Calculated properties

## tetragonal NaCd₂AlS₄ in I-42m
DFT-r2SCAN results
remark: without LO-TO splitting
highest phonon wavenumber at q = 0 (without LO–TO splitting): 442 1/cm

## orthorhombic YAuNi in Imma, on the lattice of YPtNi
DFT (LDA) results
electronic density of states near the Fermi level (within about 0.2 eV): 0.619 states/eV per atom

## tetragonal Ag₂InBSe₄ in I-4
mTASK results
mh* (harmonic average over directions): 0.725 m₀

## orthorhombic CuPSe in Pmn2₁
PBEsol+SOC results
electronic density of states near the Fermi level (within about 0.2 eV): 0.414 states/eV per atom

## monoclinic ordered LiInS₁.₅Se₀.₅ in C2
DFT-r2SCAN results
theoretical minimum vertical band gap: 2.499 eV

## Mn2FeSi3 in Cmmm
DFT-HSE06 results
electronic density of states near the Fermi level (within about 0.4 eV): 0.252 states/eV per atom
spin polarization near the Fermi level: 6.54 %
largest single-site spin moment (m_max): 2.766 Bohr magnetons

## rhombohedral K₃Cu₃As₂ in R-3m
DFT-PBEsol results
elastic stiffness constant C33: 53.06 GPa
elastic stiffness constant C44: 16.48 GPa
νH: 0.294
polycrystalline longitudinal elastic wave velocity vl: 3.385 km s⁻¹
transverse wave speed cT in a polycrystalline solid: 1.828 km s⁻¹
θD from the mean sound velocity: 211.2 K

## monoclinic BaTiTa₂O₈ in C2/m
SevenNet-l3i5+D3(BJ) (machine-learned potential) results
cell volume per atom: 16.7 Å3/atom

## monoclinic Ni₅Sn in C2/m
DFT-PBEsol results
cell volume per atom: 11.7 Å3/atom

## beta-NaFeO2-type magnesium silicon nitride, +2.25% biaxial strain in the (100) plane
DFT-r2SCAN results
static dielectric constant κ: 8.8
experiment: unstrained MgSiN2 (Pna21): static permittivity 9.5 (powder)

## monoclinic Sr₂ZnPBi in P2₁/m
r2SCAN+D3(BJ) results
remark: doubtful: it includes the strain energy of another functional's geometry
E_form: -0.99 eV per atom

## hexagonal Hf₄AuC₂As in P-6m2
DFT-HSE06 results
E_form: -0.93 eV per atom